Computed values

With PET-OMAD-S (machine-learned potential), we obtain for alpha-cristobalite GeO2 (P41212) (biaxial ε∥ = +1%, (110) plane) a cell volume per atom of 15 Å3/atom. As measured, unstrained GeO2 (P42/mnm) has a volume of 9.21 Å³/atom (diffraction).